First-principles data

Mg1 Mo2 O4 [Fd-3m, cubic], P = 6 GPa by r2SCAN+SOC -> DOS within ~0.4 eV of E_F 0.451 states/eV per atom
LaCo2B2 [I4/mmm], -2% biaxial strain in the (001) plane by MACE-MPA-0 (machine-learned potential) -> mean atomic volume 12.9 Å³ per atom
Au1 Cs1 K1 P1 [P21/m, monoclinic] by PBEsol -> formation energy per atom -0.46 eV atom⁻¹
Cd2GeO4 (cadmium orthogermanate) [C2/m, monoclinic] by PBEsol -> theoretical E_g^dir 0.622 eV
Mo1 S3 Se1 W1 [Cm, monoclinic] by HSE06+D3(BJ) -> theoretical band-gap energy 1.27 eV
C1 N1 Nb1 Ti1 [P21/m, monoclinic] by PBEsol -> DOS within ~0.2 eV of E_F 0.323 states/eV per atom, polycrystalline shear modulus in the Voigt-Reuss-Hill approximation 192.8 GPa, Young's modulus (Voigt–Reuss–Hill average) 476.2 GPa, ν (Hill average) 0.235, isotropic aggregate V_P 9.059 km/s, v_t (polycrystal) 5.332 km/s [experiment: C1 N1 Nb1 Ti1 (alloy, Fm-3m): Young's modulus 460 GPa (sound velocity), Poisson's ratio 0.22 (sound velocity)]
ordered Cd0.6Hg0.4Te [R3m, rhombohedral] by r²SCAN -> formation energy per atom -0.42 eV atom⁻¹
As1 Ir1 Te1 [P213, cubic] by r²SCAN -> mean atomic volume 19.9 Å³ per atom
CaLaZnSbO6 [Cm] by HISS+SOC (remark: without LO-TO splitting) -> maximum zone-center phonon frequency (no LO-TO splitting) 769 cm-1
YInSe3 [R3m] by rev-vdW-DF2 (remark: without LO-TO splitting) -> maximum zone-center phonon frequency (no LO-TO splitting) 236 cm-1
tetragonal perovskite lead titanate, -2% axial strain in the [100] direction by evGW0@r2SCAN -> theoretical band-gap energy 3.91 eV
Au4 Ge1 Sc4 Sn3 [P-43m, cubic] by PBEsol -> v_t (polycrystal) 2.328 km/s, elastic Debye temperature θ_D 278.3 K
Mg1 N2 Zr1 [I41/amd, tetragonal] by PET-OMat-S (machine-learned potential) -> mean atomic volume 11.6 Å³ per atom
half-Heusler MgCuSb, in the MgRhSb lattice by HSE06 -> frequency of the lowest Γ-point optical mode (negative values denote imaginary frequencies) 166.5 cm-1
Ca2 Ru1 [Fm-3m, cubic] by r²SCAN -> DOS within ~0.2 eV of E_F 0.764 states/eV per atom, average v_F 1.917 10⁵ m/s, polycrystalline shear modulus in the Voigt-Reuss-Hill approximation 17.32 GPa, Young's modulus (Voigt–Reuss–Hill average) 45.50 GPa, C11 88.55 GPa, C12 16.81 GPa
ordered MgTe0.5S0.5 [Cm, monoclinic] by AFQMC -> E_coh 3.350 eV atom⁻¹